Computed values

rev-vdW-DF2 predicts that trigonal SSeTi (P3m1, No. 156) has a density of states within about 0.2 eV of the Fermi level of 0.224 states/eV per atom and a mean Fermi velocity of 3.461 10⁵ m/s.
PBEsol predicts that cristobalite-type BO<sub>4</sub>P (I-4, No. 82) (+1.6% (001) biaxial strain) has a volume of 10.9 Å³ per atom. In the lab, unstrained BO4P (I-4) shows a volume of 10.38 Å³/atom (diffraction).
LDA+SOC gives tetragonal ordered Sc<sub>0.5</sub>In<sub>0.5</sub>N (P4/mmm, No. 123) a calculated smallest direct gap of 0.877 eV.
rSCAN predicts that cubic AlScZr<sub>2</sub> (Fm-3m, No. 225) has a density of states within about 0.2 eV of the Fermi level of 0.803 states/eV per atom and a mean Fermi velocity of 2.744 10⁵ m/s.
PBE gives TiV2NbO8 (Cmmm) a formation energy of -2.61 eV per atom.
PBE predicts that tetragonal Al<sub>2</sub>NiTa (I-4m2, No. 119) (uniaxial [001] strain of -3%) has a mean transverse strain of 1.046 %.
PBE+U gives Gd2Mo4Si5 (Ibam) a formation energy of -0.51 eV per atom.
PBEsol predicts that orthorhombic ordered Ge<sub>1.5</sub>Si<sub>1.5</sub>N<sub>4</sub> (Imm2, No. 44) (-1.5% (001) biaxial strain) has a mean in-plane stress, positive in tension of -7.902 GPa.
PET-OMat-S (machine-learned potential) predicts that rhombohedral Al<sub>2</sub>N<sub>7</sub>Sc<sub>2</sub>Y<sub>3</sub> (R3m, No. 160) has a volume of 12.0 Å³ per atom.
PBE gives Mg2Zn3S4Se (R3m) (remark: doubtful: it includes the strain energy of another functional's geometry) a formation energy of -1.00 eV per atom.
PBEsol gives rock-salt BaS (uniaxial [001] strain of -2%) a lowest optical phonon at the zone centre (negative if imaginary) of 138.8 cm⁻¹ and a mean electronic relative permittivity of 5.046. Measurements on unstrained BaS (rock-salt, Fm-3m) find an electronic permittivity of 4.64.
PBE predicts that cubic spinel Mn3O4 (Fd-3m) has a magnetic moment of 0.42 μB per atom. In experiments on Mn3O4 (spinel), the saturation moment per atom is 0.264 μB.